Within PBEsol, Ni7Co [Fm-3m] is found to have a volume of 10 Å³ per atom.
Within PBEsol, Nb2LaSi2C [P4/mmm] is found to have a volume of 17 Å³ per atom.
Within PBEsol, PdAuSb2 [P-3m1] is found to have a volume of 22 Å³ per atom.
C8H18N2Te4 [C2/m] (+1.5% biaxial strain in the (100) plane) was studied in r2SCAN+D3(BJ), where its volume equals 14 Å³ per atom.
HfPbLa2O6 [R3] was studied in PBEsol, where its volume equals 16 Å³ per atom.
Within PBEsol, Cu2Ni5Mn [I4/mmm] is found to have a volume of 11 Å³ per atom.
CuRh5Fe2 [I4/mmm] was studied in r2SCAN, where its volume equals 13 Å³ per atom.
MoPt5 [P-62m] was studied in PBEsol, where its volume equals 15 Å³ per atom.
Hg2SiTe4 [I-42m] was studied in PBEsol, where its volume equals 33 Å³ per atom.
Mg3CdZn2Se6 [Cm] was studied in HSE06, where its volume equals 26 Å³ per atom.
Within r2SCAN, ZrTaHf [P4/nmm] is found to have a volume of 21 Å³ per atom.
Within rev-vdW-DF2, CH3Cl [P2_1/c] is found to have a volume of 13 Å³ per atom.
PtCo4Mn [P2/m] was studied in PBEsol, where its volume equals 12 Å³ per atom.
Within rMS-RPBEl, AgPt2 [I4/mmm] is found to have a volume of 16 Å³ per atom.
Co5CuAl4 [P4/mmm] (at 2.5 GPa) was studied in PBEsol, where its volume equals 11 Å³ per atom.
Within PBEsol, IrCo5 [P4/mmm] (-1% biaxial strain in the (001) plane) is found to have a volume of 11 Å³ per atom.
Within r2SCAN+D3(BJ), rocksalt MgTe is found to have a volume of 26 Å³ per atom. When MgTe (P63mc) is measured, the volume is 32.42 Å³/atom (diffraction).
Within PBEsol, SnAu2Sb2 [R-3m] (-1.5% biaxial strain in the (0001) plane) is found to have a volume of 23 Å³ per atom.
Tl2Co2Ir2ZrHf [P-4m2] was studied in PBEsol, where its volume equals 16 Å³ per atom.
Within SG4, Zn4La4SiGe3 [C2] is found to have a volume of 22 Å³ per atom.
Within PBEsol, AmOCl [P4/nmm] (+1.5% uniaxial strain along [110]) is found to have a volume of 17 Å³ per atom. Experimentally, unstrained AmOCl (P4/nmm) has a volume of 18.08 Å³/atom (diffraction).
LaCu2BiO2Te2 [Cmm2] (Cmm2 order) was studied in SevenNet-0 (machine-learned potential), where its volume equals 21 Å³ per atom.
Zn2CdO3 [P3m1] (+2.25% biaxial strain in the (10-10) plane) was studied in r2SCAN, where its volume equals 13 Å³ per atom.
GaTiIr2 [Fm-3m] was studied in TM, where its volume equals 14 Å³ per atom.